DFT results

Task: estimate the DFT-r2SCAN result for Ge1 Se1 Sn2 Te2 (space group No. 156).
Answer: unit cell dimension a 4.298 angstrom, lattice constant c 11.15 angstrom, calculated density 6.000 g/cm^3, average nearest-neighbor distance ⟨dNN⟩ 2.905 angstrom and min. internuclear distance 2.850 angstrom

Q: What does DFT-r2SCAN give for Hf at the Nb position (Hf_{Nb}) in Nb1 O8 Sc1 Si2 (space group No. 119) (1/4 substitution)?
A: The unit cell dimension a is 6.516 angstrom, the lattice constant c is 5.943 angstrom, the mean distance between the dopant and its 8 nearest neighbours is 2.184 angstrom and the volume change per atom is 0.996 %.

Q: What does DFT-PBE give for ordered Sc0.5Al0.5N (space group No. 12)?
A: The unit cell dimension a is 10.12 angstrom, the b lattice parameter is 3.048 angstrom, the lattice constant c is 5.317 angstrom, the calculated density is 4.106 g/cm^3, the average nearest-neighbor distance ⟨dNN⟩ is 2.107 angstrom and the conventional unit-cell parameter β is 99.47 °.

Task: estimate the DFT-PBEsol result for Mn at the Sc position (Mn_{Sc}) in Cd3 Sc1 (space group No. 194) (1/6 substitution).
Answer: unit cell dimension a 6.233 angstrom, lattice constant c 4.809 angstrom, mean distance between the dopant and its 12 nearest neighbours 3.014 angstrom and volume change per atom -1.329 %

Task: estimate the DFT-PBE result for Hf1 O8 Pb1 Si2 (space group No. 35).
Answer: unit cell dimension a 6.492 angstrom, b lattice parameter 6.452 angstrom, lattice constant c 6.107 angstrom, calculated density 7.398 g/cm^3, average nearest-neighbor distance ⟨dNN⟩ 1.854 angstrom and average distance from Pb to its 6 nearest neighbors 2.163 angstrom

Q: What does DFT-PBEsol give for Ge3 La2 Li2 (space group No. 63)?
A: The unit cell dimension a is 4.496 angstrom, the b lattice parameter is 18.83 angstrom, the lattice constant c is 6.939 angstrom, the calculated density is 5.762 g/cm^3, the average nearest-neighbor distance ⟨dNN⟩ is 2.729 angstrom and the average distance from Ge to its 3 nearest neighbors is 2.573 angstrom.
Experimentally, it has a = 4.531, b = 19.001, c = 7.008 Å (200 K, diffraction, on the paper's own axes).

Task: estimate the DFT-PBEsol result for ordered AlP0.2As0.8 (space group No. 160).
Answer: unit cell dimension a 3.990 angstrom and lattice constant c 48.86 angstrom

Task: estimate the DFT-PBE result for chalcopyrite AgGaS2 (space group I-42d).
Answer: unit cell dimension a 5.785 angstrom and lattice constant c 10.68 angstrom
In experiments on AgGaS2 (I-42d), a = 5.75, c = 10.29 Å (chalcopyrite, 298 K).

Task: estimate the DFT-PBEsol result for ordered MnSi0.5Ge0.5 (space group No. 4).
Answer: unit cell dimension a 4.566 angstrom, b lattice parameter 4.565 angstrom, lattice constant c 4.569 angstrom, calculated density 7.344 g/cm^3, average nearest-neighbor distance ⟨dNN⟩ 2.312 angstrom and conventional unit-cell parameter β 90.67 °

Task: estimate the DFT-PBEsol result for B1 SnC.
Answer: unit cell dimension a 4.734 angstrom, calculated density 8.182 g/cm^3, average nearest-neighbor distance ⟨dNN⟩ 2.367 angstrom and min. internuclear distance 2.367 angstrom

Q: What does DFT-PBE give for B substituting for C in Si7C (space group P-43m) (1 in 4)?
A: The unit cell dimension a is 5.211 angstrom, the mean distance between the dopant and its 4 nearest neighbours is 2.099 angstrom and the volume change per atom is 0.973 %.

Task: estimate the DFT (LDA) result for Zn5S3Se2 (space group R3m).
Answer: unit cell dimension a 3.817 angstrom, lattice constant c 46.91 angstrom, calculated density 4.891 g/cm^3, average nearest-neighbor distance ⟨dNN⟩ 2.322 angstrom and min. internuclear distance 2.292 angstrom